Crystal, Symmetry, experimental value, Method, Volume [Å³ per atom]
layered hexagonal MgMoN2, -, "volume 9.68 Å³/atom (298 K, diffraction)", r2SCAN meta-GGA, 10
(AsF3)(BF3), #4, -, r²SCAN+rVV10, 16
Cs2SrSnI6, #14, -, r2SCAN meta-GGA, 47
ScMg3TiSb4, #194, -, r²SCAN+rVV10, 24
Sc3WN5, #166, -, r2SCAN meta-GGA, 12
Cu3Re2O10, #2, -, r²SCAN+U+rVV10, 14
Cu2Zn3NiV4O16, #12, -, r²SCAN+U, 11
Cs2MnCl6, #225, -, r²SCAN+U+rVV10, 29
SbO2F, #15, -, r2SCAN meta-GGA, 13
Rh4GeTe3, #63, -, r2SCAN meta-GGA, 19
Ag2Fe2ZrO5, #1, -, r²SCAN+U, 12
CsFeMoO5, #62, -, r2SCAN meta-GGA, 21